{"formula": "BaAs₂P", "sg": "C2/m, no. 12", "case": "point defect Si_P, 1 in every 8 substituted", "xc": "optB88-vdW", "calculated widest gap near the Fermi level [eV]": 0.605, "calculated gap between filled and empty levels [eV]": 0.000}
{"formula": "Al3BP2As2", "sg": "R3m", "xc": "HSE06", "calculated widest gap near the Fermi level [eV]": 1.452, "calculated gap between filled and empty levels [eV]": 1.452}
{"formula": "RbLiZnSe₂", "sg": "I4̄m2, no. 119", "case": "point defect As_Se, 1 in every 18 substituted", "xc": "HSE06", "calculated widest gap near the Fermi level [eV]": 1.321, "calculated gap between filled and empty levels [eV]": 1.321, "net spin moment of the cell [μB]": 1, "largest spin moment on one atom [μB]": 0.429}
{"formula": "InGa3P3As", "sg": "Cm", "case": "Sb substituting for P (site 2 of 4), 1 in 12", "xc": "PBEsol", "remark": "doubtful: it relaxed to a cell whose proportions differ from the given one's by over 8%", "calculated widest gap near the Fermi level [eV]": 0.752, "calculated gap between filled and empty levels [eV]": 0.752}
{"formula": "MgCd₂Sn₃O₆", "sg": "P1, no. 1", "xc": "TPSSh", "calculated widest gap near the Fermi level [eV]": 2.329, "calculated gap between filled and empty levels [eV]": 2.329}
{"formula": "glaserite-type K₃NaMo₂O₈", "sg": "P3̄m1, no. 164", "case": "neutral point defect V_O (2-fold site), 42 atoms/cell", "xc": "HSE06", "calculated widest gap near the Fermi level [eV]": 3.209, "calculated gap between filled and empty levels [eV]": 3.209}
{"formula": "Mg₂Si", "sg": "Fm3̄m, no. 225", "case": "point defect Lu_Mg, 1 in every 32 substituted", "experiment": "undoped Mg2Si (Fm-3m): band gap 0.77 eV (extrapolated to 0 K)", "xc": "HSE06", "calculated widest gap near the Fermi level [eV]": 0.656, "calculated gap between filled and empty levels [eV]": 0.000}
{"formula": "InGa5P4As2", "sg": "Pm", "case": "Te substituting for As (next to 2 Ga and 2 In), 1 in 4", "xc": "HSE06", "remark": "doubtful: the k-mesh, or the interpolation on it, may be too coarse", "calculated widest gap near the Fermi level [eV]": 1.430}
{"formula": "Ca₂VN₃", "sg": "Cmc2₁, no. 36", "case": "point defect C_N (4-fold site), 1 in every 18 substituted", "xc": "HSE06", "calculated widest gap near the Fermi level [eV]": 1.647, "calculated gap between filled and empty levels [eV]": 1.647, "net spin moment of the cell [μB]": 1, "largest spin moment on one atom [μB]": 0.401}
{"formula": "HfNb₃O₆", "sg": "R3̄, no. 148", "case": "point defect Lu_Hf, 1 in every 4 substituted", "xc": "HSE06", "calculated widest gap near the Fermi level [eV]": 1.434, "calculated gap between filled and empty levels [eV]": 0.353, "net spin moment of the cell [μB]": 1, "largest spin moment on one atom [μB]": 0.209}
{"formula": "double perovskite Ba2YSbO6", "sg": "Fm-3m", "case": "Bi substituting for Sb, 1 in 4", "xc": "r2SCAN+rVV10", "calculated widest gap near the Fermi level [eV]": 2.962, "calculated gap between filled and empty levels [eV]": 2.962}
{"formula": "GaS", "sg": "R-3m", "experiment": "GaS (3-layer polytype, R-3m): band gap 2.55 eV (film, room-temperature photoluminescence)", "xc": "PBE0", "calculated widest gap near the Fermi level [eV]": 3.106, "calculated gap between filled and empty levels [eV]": 3.106}
{"formula": "langasite-type Ba₃Ga₃Si₂TaO₁₄", "case": "point defect Ge_Ga, 1 in every 6 substituted", "xc": "r2SCAN", "calculated widest gap near the Fermi level [eV]": 2.761, "calculated gap between filled and empty levels [eV]": 0.813}
{"formula": "two-layer pseudowollastonite (CaSiO₃)", "sg": "C2/c, no. 15", "case": "point defect Cr_Si (site 2 of 2), 1 in every 6 substituted", "xc": "DD-r2SCANH", "calculated widest gap near the Fermi level [eV]": 6.463, "calculated gap between filled and empty levels [eV]": 6.463, "net spin moment of the cell [μB]": 2, "largest spin moment on one atom [μB]": 1.656}
{"formula": "A-type Y₂O₃", "sg": "P3̄m1, no. 164", "case": "point defect N_O (6-fold site), 1 in every 18 substituted", "experiment": "undoped Y2O3 (Ia-3): band gap 5.6 eV (approximate value)", "xc": "HSE06", "calculated widest gap near the Fermi level [eV]": 2.592, "calculated gap between filled and empty levels [eV]": 2.029, "net spin moment of the cell [μB]": 1}
{"formula": "MgCd₅S₂Te₄", "sg": "Cm, no. 8", "case": "neutral point defect Mgᵢ, 24 atoms/cell", "xc": "GW (G0W0 from r2SCAN)", "calculated widest gap near the Fermi level [eV]": 1.232, "calculated gap between filled and empty levels [eV]": 1.232}
{"formula": "Mg₂Al₄Ti₂SO₁₁", "sg": "P1, no. 1", "case": "dopants far apart", "xc": "MN15", "calculated widest gap near the Fermi level [eV]": 5.617, "calculated gap between filled and empty levels [eV]": 5.617}
{"formula": "SrRuIrO₆", "sg": "P312, no. 149", "xc": "HSEsol", "remark": "doubtful", "calculated widest gap near the Fermi level [eV]": 1.429, "calculated gap between filled and empty levels [eV]": 1.429, "largest spin moment on one atom [μB]": 1.948}
{"formula": "Hf4ZrS5Se5", "sg": "Cm", "case": "P substituting for Se (site 5 of 5), 1 in 10", "xc": "HSE06+D3(BJ)", "calculated widest gap near the Fermi level [eV]": 0.954, "calculated gap between filled and empty levels [eV]": 0.000}
{"formula": "Na2TlNbO4", "sg": "I-42m", "xc": "HSE06", "calculated widest gap near the Fermi level [eV]": 4.585, "calculated gap between filled and empty levels [eV]": 4.585}
{"formula": "PbHfO3", "sg": "Ima2", "case": "neutral Pb vacancy, 30-atom cell", "experiment": "undoped PbHfO3 (perovskite, Pbam): band gap 3.4 eV (optical measurement)", "xc": "PBEsol", "calculated widest gap near the Fermi level [eV]": 1.756, "calculated gap between filled and empty levels [eV]": 0.896}
{"formula": "Cd3Hg2Zn2S7", "sg": "R3m", "xc": "DD-RSH-CAM", "calculated widest gap near the Fermi level [eV]": 1.587, "calculated gap between filled and empty levels [eV]": 1.587}
{"formula": "La₂Y₂Lu₂O₉", "sg": "P3̄m1, no. 164", "xc": "r2SCAN+D3(BJ)-ATM", "calculated widest gap near the Fermi level [eV]": 4.287, "calculated gap between filled and empty levels [eV]": 4.287}
{"formula": "Cs2BaThS4", "sg": "P2/m", "case": "As substituting for S (next to 1 Th), 6.25% As", "xc": "r2SCANh", "remark": "doubtful", "calculated widest gap near the Fermi level [eV]": 1.296}